DFT results

Calculations on ordered Sn0.625Ge0.125Si0.25 (I-4) with hybrid DFT (HSE06) yield a theoretical band gap Eg of 0.34 eV.

Calculations on GaHg2MgCuTe5 (C222_1) with hybrid DFT (HSE06) yield a theoretical band gap Eg of 0.94 eV.

With r2SCAN+rVV10, we obtain for TcVTe (F-43m) a theoretical band gap Eg of 0.28 eV.

With DD-RSH-CAM with spin-orbit coupling, we obtain for CuAlO2 (Pna21) a theoretical band gap Eg of 3.86 eV.

With hybrid DFT (HSE06), we obtain for Ca2Sn3O8 (R-3m) a theoretical band gap Eg of 4.17 eV.

Calculations on ReYCs2N4 (Pmn2_1) with DD-r2SCANH with spin-orbit coupling yield a theoretical band gap Eg of 3.65 eV.

With hybrid DFT (HSE06), we obtain for Zn4H2SCl4 (I41/amd) a theoretical band gap Eg of 4.80 eV.

With hybrid DFT (HSE06), we obtain for MgB2C2 (Cmce) a theoretical band gap Eg of 1.89 eV.

With hybrid DFT (HSE06), we obtain for Sr3CoC3N3 (P6_3/m) a theoretical band gap Eg of 1.69 eV.

With DFT (r2SCAN), we obtain for CuLi3S8 (C2/m) a theoretical band gap Eg of 0.00 eV.

Calculations on Be5Ni3Co (Cmmm) with DFT (r2SCAN) yield a theoretical band gap Eg of 0.00 eV.

Calculations on Mg2SeS (R-3m) with hybrid DFT (HSE06) yield a theoretical band gap Eg of 2.91 eV.

Calculations on Cd4Mg2YLiTe8 (P-3m1) with HSEsol yield a theoretical band gap Eg of 1.89 eV.

With DD-RSH-CAM, we obtain for Ti4Mg3CaO12 (R3) a theoretical band gap Eg of 6.69 eV.

With hybrid DFT (HSE06), we obtain for AlLaCaSiO6 (F-43m) a theoretical band gap Eg of 5.92 eV.

Calculations on MoK3O4 (P-1) with r2SCAN+U yield a theoretical band gap Eg of 1.45 eV.

With r2SCAN0, we obtain for Zr3Ca2O8 (C2/m) a theoretical band gap Eg of 6.61 eV.

With r2SCAN+rVV10, we obtain for Te3Se (P3_121) a theoretical band gap Eg of 0.20 eV.

Calculations on ordered CdSnSb1.5P0.5 (C2) with hybrid DFT (HSE06) yield a theoretical band gap Eg of 0.35 eV.

With r2SCANh, we obtain for Al2Ga2Au3NaS8 (Pbam) a theoretical band gap Eg of 2.91 eV.

Calculations on spinel cadmium thioaluminate with G0W0 with spin-orbit coupling yield a theoretical band gap Eg of 4.09 eV. In experiments on CdAl2S4 (I-4), the band gap is 3.94 eV (single crystal, 85 K, transmittance and reflectance).

With r2SCAN+U, we obtain for Ti2GdLaO7 (P2_1) a theoretical band gap Eg of 3.40 eV.

With PBE0, we obtain for pseudowollastonite (calcium metasilicate) (C2/c) a theoretical band gap Eg of 7.27 eV.

Calculations on Au3NbTe4 (P2) with hybrid DFT (HSE06) yield a theoretical band gap Eg of 0.00 eV.